First-principles data

## calcium azide(001) slab in Fddd, No. 70
r2SCAN results
specific surface energy: 0.33 J/m²

## Li3Sc5O8 in P-4m2, No. 115, spin-orbit: if heavy
r2SCAN with the coupling to phonons results
linear specific heat coefficient γel (r2SCAN, incl. any SOC correction): 8.30 mJ/(mol K²)

## Hg4SeS3 in R3m, No. 160
r2SCAN results
incompressibility: 56 GPa

## antiperovskite La3InO in Pm-3m, spin-orbit: if heavy
phonons alone in r2SCAN, at 300 K results
electron-phonon resistivity ρe-ph at T = 300 K: 26.64 uOhm cm
r2SCAN electron mean free path at 300 K, including any spin-orbit correction: 7.5 nm

## ReAl12 in Im-3, No. 204
r2SCAN results
D_calc: 4.04 g/cm^3
E_hull (compound itself excluded from the hull): -23 meV per atom
atomisation energy per atom: 4.03 eV per atom
density of states at the Fermi energy: 0.19 per eV per atom
measured: density 3.97 g/cm³ (X-ray)

## V2Mn3Al(10-11) slab in P-3m1, No. 164
r2SCAN results
specific surface energy: 2.35 J/m²

## Sc12Ni6Bi in R-3, No. 148
r2SCAN results
average volume per atom: 19.6 A^3/atom

## Sn2SeS in Pmc21, No. 26
r2SCAN+rVV10 results
BTE-calculated LTC along the a axis at 300 K using r2SCAN: 3.13 W/(m K)
component of the lattice thermal conductivity tensor along b at 300 K (DFT-r2SCAN, BTE): 1.29 W/(m K)
κph ∥ c (300 K, BTE, r2SCAN): 1.15 W/(m K)
phonon MFP at 50% of cumulative κL at 300 K from the Boltzmann transport equation with r2SCAN: 14.5 nm
lattice contribution to the thermal conductivity at 300 K (directional average, single isotope per element, r2SCAN + BTE): 1.89 W/(m K)
four-phonon scattering fraction for heat-carrying modes at 300 K from the Boltzmann transport equation with r2SCAN: 12.0 %

## Ga2SiSe in I-42d, No. 122
G0W0 with the Wannier-Mott model (from r2SCAN) results
remark: with the binding by the Wannier-Mott model
computed G0W0+BSE optical gap: 1.87 eV
lowest G₀W₀-BSE excitation energy at Q = 0: 1.93 eV

## CaSi2O5 in Pbam, No. 55
DD-RSH-CAM results
computed lowest direct band-to-band transition energy minus band gap in DD-RSH-CAM: 0.04 eV

## Zr3Te(110) slab in I-4, No. 82
r2SCAN results
specific surface energy: 1.31 J/m²

## Zr2ZnC in Cmcm, No. 63
phonons alone in r2SCAN, at 300 K results
r2SCAN electron mean free path at 300 K, including any spin-orbit correction: 6.5 nm
electron-phonon resistivity ρe-ph at T = 300 K: 32.82 uOhm cm

## Pd5Ga2Ge in Pbam, No. 55
r2SCAN results
ratio of the second-largest to the largest principal plasma energy: 0.88
total solar absorptance of a smooth, flat surface: 38 %
daylight transmittance at a film thickness of 10 nm: 30 %
Q_LSP (−ε′/ε″) at 633 nm: 0.20
reflectivity at 633 nm: 57 %
difference in reflectivity between polarization directions at a wavelength of 633 nm: 2 points

## CuGePS in Pca21, No. 29, temperature: 300
r2SCAN+rVV10 results
r2SCAN Boltzmann-transport lattice thermal conductivity κl along the best-conducting direction at 300 K: 14.92 W/(m K)
lattice contribution to the thermal conductivity at 300 K (directional average, single isotope per element, r2SCAN + BTE): 14.20 W/(m K)
four-phonon scattering fraction for heat-carrying modes at 300 K from the Boltzmann transport equation with r2SCAN: 10.0 %
phonon MFP at 50% of cumulative κL at 300 K from the Boltzmann transport equation with r2SCAN: 219.8 nm
BTE-calculated LTC along the a axis at 300 K using r2SCAN: 13.77 W/(m K)
component of the lattice thermal conductivity tensor along b at 300 K (DFT-r2SCAN, BTE): 13.01 W/(m K)

## KScH2As2O8 in C2/c, No. 15
r2SCAN+rVV10 results
incompressibility: 50 GPa

## BaCoTeO6 in P312, No. 149
r2SCAN+U results
D_calc: 5.38 g/cm^3
E_hull (compound itself excluded from the hull): 3 meV per atom

## NiAs-type scandium monotelluride(20-21) slab in P63/mmc, No. 194
r2SCAN results
specific surface energy: 0.74 J/m²

## BaZrTe3(001) slab in Pnma, No. 62
r2SCAN results
specific surface energy: 0.39 J/m²

## thortveitite-type cadmium pyrovanadate
r2SCANh, of the electrons alone, at long wavelengths results
birefringence: 0.036
optical refractive index: 2.006

## RbCO2N3(11-1) slab in Pm, No. 6
r2SCAN results
specific surface energy: 0.09 J/m²

## Sr2Mn2O5(130) slab in Pbam, No. 55
r2SCAN results
ionization potential: 3.40 eV

## TaFeAs in Pnma, No. 62
r2SCAN results
average volume per atom: 13.9 A^3/atom

## Rb2LiNbS4 in Fddd
r2SCAN+rVV10 results
heat of formation: -1.43 eV per atom

## MgZr8 in I4/mmm, No. 139
r2SCAN with the coupling to phonons results
linear specific heat coefficient γel (r2SCAN, incl. any SOC correction): 41.20 mJ/(mol K²)

## Ba2AuBi in Fm-3m, No. 225
HSE06 results
computed minimum direct band gap: 1.16 eV

## Ho6YSe8 in Fm-3m
r2SCAN+rVV10 results
average volume per atom: 24.3 A^3/atom

## NdPd2Sn2 in P4/nmm, (201) surface
r2SCAN results
specific surface energy: 1.08 J/m²

## La3Ta2N6 in I4/mmm, No. 139
the Boltzmann equation for a metal (on r2SCAN's electron-phonon coupling, with PBEsol's spin-orbit correction) results
r2SCAN electron mean free path at 300 K, including any spin-orbit correction: 7.2 nm
electron-phonon resistivity ρe-ph at T = 300 K: 57.04 uOhm cm
ρ(300 K) for 8 nm × 8 nm wire (r2SCAN, SOC-corrected where applicable): 54.0 uOhm cm
Drude relaxation time at 300 K (r2SCAN, with any spin-orbit correction): 11.6 fs
ρ_max/ρ_min over directions (r2SCAN, SOC-corrected where applicable): 116.89
r2SCAN electron-phonon resistivity at 300 K in the lowest-resistivity direction, including any SOC correction: 38.19 uOhm cm

## Ti4WN4 in I4/m, (310) surface
r2SCAN results
vacuum work function: 3.02 eV

## Sc4Co4Ge7 in I4/mmm, No. 139
r2SCAN results
D_calc: 6.78 g/cm^3
E_hull (compound itself excluded from the hull): -9 meV per atom
atomisation energy per atom: 4.71 eV per atom
density of states at the Fermi energy: 0.51 per eV per atom

## cesium dithionate in P63mc, No. 186
r2SCAN results
modulus of elasticity in shear: 8 GPa
modulus of elasticity in tension: 21 GPa
measured: Cs2S2O6 (hexagonal): shear modulus 7.66 GPa (293 K, Hill average of single-crystal constants, optical)

## SmSF in P4/nmm, No. 129
HSE06 results
remark: 4f levels left out
computed minimum direct band gap: 2.13 eV
measured: band gap 2.53 eV (optical absorption edge)